Ti2CoN [Cmcm]
functional: HISS
volume per atom: 11 Å³/atom

AsB2P [#115], external pressure of 12 GPa
functional: PBEsol
remark: doubtful
static relative permittivity: 10

Ag2STe2 [#12]
functional: r2SCAN+SOC
average DOS within approximately ±0.2 eV of the Fermi level: 0.446 states/eV per atom

Al5As2N3 [#160]
functional: HISS
calculated band gap: 0.0 eV

Br2CaCd [#166]
functional: PBEsol
remark: doubtful: two programs disagree under PBEsol
volume per atom: 35 Å³/atom

CrHfTi2 [#71]
functional: MS0
formation enthalpy: 0.1 eV/atom

HfN6Ti5 [#187]
functional: r2SCAN
density ρ: 7.048 g cm⁻³
mean distance to the closest neighbouring atom: 2.139 Å
cell length a: 2.968 Å
lattice constant c: 15.49 Å
mean bond length between the Ti site and its 6 nearest neighbours: 2.134 Å

VPt [Pm-3m]
functional: RPA@PBEsol
remark: doubtful: it includes the strain energy of another functional's geometry
total energy with respect to the Pmma structure: 341.4 meV/atom

GeO6Y2Zn [#146]
functional: HISS+SOC
single-crystal elastic constant C33: 139.5 GPa
single-crystal elastic constant C44: 62.91 GPa
polycrystalline Poisson's ratio ν (Hill average): 0.285
speed of sound (longitudinal, polycrystalline): 6.153 km/s
S-wave velocity of the polycrystalline material: 3.376 km/s
Debye temperature from elastic wave velocities: 499.6 K

TaZn3Zr4 [#123]
functional: r2SCAN-L
volume per atom: 19 Å³/atom

AlW [#2]
functional: HSE06
calculated band gap: 0.0 eV

C3SiSn [#166]
functional: r2SCAN+rVV10
density ρ: 5.079 g cm⁻³
mean distance to the closest neighbouring atom: 1.782 Å
cell length a: 3.218 Å
lattice constant c: 39.99 Å
mean bond length between the Sn site and its 4 nearest neighbours: 2.108 Å

AuGaLa4 [#123]
functional: r2SCAN
average DOS within approximately ±0.2 eV of the Fermi level: 1.126 states/eV per atom
orientationally averaged unscreened plasma frequency: 3.569 eV
Drude plasma frequency for light polarized in the basal plane: 3.867 eV
Drude plasma energy ħω_p along the c axis: 2.882 eV
ρ × λ (directional average): 14.46 10⁻¹⁶ Ω m²
product of resistivity and electron mean free path in the ab plane: 12.42 10⁻¹⁶ Ω m²

CuGaMn [#194]
functional: WC
net magnetization: 1.0 Bohr magnetons per atom

L21 AlCo2Fe, under biaxial strain of -2% in the (001) plane
functional: HISS
average DOS within approximately ±0.2 eV of the Fermi level: 0.392 states/eV per atom
spin polarization P close to the Fermi level: -38.54 %
largest atomic spin magnetic moment: 3.237 μB
E_strained − E_unstrained: 16.05 meV/atom
mean in-plane stress σ∥ (positive = tensile): -6.000 GPa
lab value: CoFe0.5Al0.5 (Pm-3m): ordered moment 2.68 μB (film, 10 nm, for Fe, 300 K, XMCD sum rules)

BaIn2Pd [#63]
functional: PBEsol
density ρ: 7.218 g cm⁻³
mean distance to the closest neighbouring atom: 2.919 Å
cell length a: 4.567 Å
lattice parameter b: 19.90 Å
lattice constant c: 4.793 Å
mean radius of the first coordination shell around the indium site: 2.790 Å

HfMgSc2 [#123]
functional: HSE06
K0: 62 GPa

CaMg2Au2 [I4/mmm]
functional: PET-MAD-S 1.6 (machine-learned potential)
remark: without LO-TO splitting
top zone-centre optical mode: 302 cm-1

AlClH [#139], lattice fixed to that of InHCl
functional: PBEsol
remark: without LO-TO splitting
top zone-centre optical mode: 4161 cm-1

A15 Nb3Rh, +1% strain along [110], no Poisson relaxation
functional: HSE06
lowest ω_opt(Γ) (< 0 if imaginary): 108.8 cm-1

PdSiZr [#189]
functional: MACE-MPA-0 (machine-learned potential)
K0: 152 GPa

K3Ag2AuF6 [C2/m]
functional: HSE06
calculated minimum direct band gap: 4.193 eV

Ge3C [R3m]
functional: PBEsol
formation enthalpy: 0.6 eV/atom

Cr2MnSe4 [#2]
functional: r2SCAN
remark: doubtful
Debye temperature from elastic wave velocities: 309.8 K